{"formula": "hexagonal Y3La", "sg": "P-6m2, #187", "xc": "HSEsol", "DOS within ~0.2 eV of E_F [states/eV per atom]": 1.261, "mean magnitude of the group velocity on the Fermi surface [10⁵ m/s]": 3.009}
{"formula": "wurtzite zinc monoxide", "case": "+1% uniaxial deformation along [1-100], cell otherwise fixed", "xc": "rigid-ion Morse (force field)", "elastic strain energy [meV/atom]": 0.766, "stress along the uniaxial loading direction (positive for tension) [GPa]": 2.109}
{"formula": "tetragonal Ga2NiRhBa", "sg": "I-4m2, #119", "xc": "PET-OMat-S (machine-learned potential)", "C44 [GPa]": 33.66, "Hill-averaged Poisson ratio": 0.303, "v_L (polycrystal) [km/s]": 3.492, "isotropic aggregate V_S [km/s]": 1.858, "elastic Debye temperature θ_D [K]": 223.9}
{"formula": "triclinic Si3GeTe4I4", "sg": "P1, #1", "xc": "r2SCAN+D3(BJ)", "volume per atom [Å3/atom]": 35.9}
{"formula": "tetragonal In4CsCl5", "sg": "I4/m, #87", "xc": "PET-OMAD-S (machine-learned potential)", "remark": "without LO-TO splitting", "highest optical phonon frequency at Γ [cm-1]": 169}
{"formula": "cubic AlPd2Zr", "sg": "Fm-3m, #225", "case": "using the ZrPd2In cell parameters", "xc": "r²SCAN", "average distance from each atom to its closest neighbor [angstrom]": 2.849, "⟨d⟩ from the Al site to its 8 NNs [angstrom]": 2.849}
{"formula": "rhombohedral BaSbO3", "sg": "R-3, #148", "case": "(11-20)-plane biaxial strain: -2.25%", "lab value": "unstrained BaSbO3 (breathing-distorted cubic perovskite, Fm-3m): smallest direct gap = 2.54 eV (powder, 300 K, diffuse reflectance spectroscopy)", "xc": "GW (G0W0 from r2SCAN)", "computed band gap [eV]": 1.73}
{"formula": "trigonal Sn3GeS2Se6", "sg": "P3m1, #156", "case": "-2.4% uniaxial strain parallel to [1-100]", "xc": "rVV10", "volume per atom [Å3/atom]": 25.2}